Simulation summary

crystal & symmetry & system & theory & remark & result & measured \\
\hline
4H diamond (carbon) & P63/mmc, #194 & - & hybrid DFT (HSE06) & - & calculated E_g^dir 6.832 eV & C (diamond, Fd-3m): smallest direct gap 7.12 eV (natural diamond, onset of direct absorption, optical absorption) \\
orthorhombic MoVN2 & Pmm2, #25 & - & DFT (PBEsol) & doubtful: it includes the strain energy of another functional's geometry & ΔE_f -1.0 eV per atom & - \\
orthorhombic RbCoZrF7 & Cmcm, #63 & - & PBE+U & - & largest on-site spin moment 2.800 Bohr magnetons & - \\
In2AsSb & P-4m2 & - & DFT (PBEsol) & - & cell volume per atom 31 Å^3/atom & - \\
hexagonal Zr3WN4 & P-6m2, #187 & - & PET-OMAD-S (machine-learned potential) & - & lowest zone-center optical phonon frequency (negative if imaginary) 87.87 cm^-1 & - \\
tetragonal Ge2SnTiO6 & P4/mmm, #123 & - & DFT (PBE) & - & K_0 168 GPa & - \\
orthorhombic NaAuSe & Cmme, #67 & - & DFT (PBE) & without LO-TO splitting & highest Γ-point phonon frequency 268 cm^-1 & - \\
antifluorite K2O & Fm-3m & - & LDA (VWN) & doubtful & orientationally averaged effective hole mass (harmonic average) 3.908 m₀ & - \\
orthorhombic Fe3NiB4 & Imm2, #44 & -3% [001] uniaxial strain & DFT (PBEsol) & - & cell parameter a 2.941 Å; unit cell dimension b 2.937 Å; unit-cell edge length c 14.22 Å; ρ 7.284 g/cm3; average distance from each atom to its closest neighbor 1.914 Å; distance from nickel to the closest atom in its first coordination shell 2.032 Å & - \\
monoclinic RbNaH2O2 & Pm, #6 & +2% (001) biaxial strain & DFT (PBE) & doubtful & maximum first-shell Rb–neighbour separation r_max 3.604 Å & - \\
Ti3VSi4 & Pmmm & - & TPSS & - & ΔE_f -0.5 eV per atom & - \\
trigonal W2MoNbS8 & P3m1, #156 & at 4 GPa & GFN1-xTB (tight binding) & - & electronic density of states near the Fermi level (within about 0.4 eV) 0.253 states/eV per atom & - \\
trigonal FePtNi & P3m1, #156 & -0.5% (0001) biaxial strain & DFT (PBE) & - & cell parameter a 2.660 Å; unit-cell edge length c 6.385 Å; ρ 13.14 g/cm3; average distance from each atom to its closest neighbor 2.543 Å; distance from platinum to the closest atom in its first coordination shell 2.660 Å; maximum first-shell Pt–neighbour separation r_max 2.707 Å & - \\
rhombohedral ordered AlAs0.4Sb0.6 & R3m, #160 & with the lattice vectors of Ga5As2Sb3 & DFT (PBE) & - & average distance from each atom to its closest neighbor 2.578 Å; ⟨d_NN⟩ (Al site, 4-fold coordination) 2.617 Å & - \\
monoclinic In4Al2N4AsP & Cm, #8 & +3% [010] uniaxial strain & DFT (r2SCAN) & - & cell parameter a 13.11 Å; unit cell dimension b 3.805 Å; unit-cell edge length c 8.705 Å; ρ 5.370 g/cm3; average distance from each atom to its closest neighbor 2.093 Å; distance from arsenic to the closest atom in its first coordination shell 2.371 Å & - \\
wurtzite magnesium oxide & P63mc, #186 & - & DFT (r2SCAN) & - & cell volume per atom 12 Å^3/atom & MgO (Fm-3m): volume 9.35 Å³/atom (300 K, diffraction) \\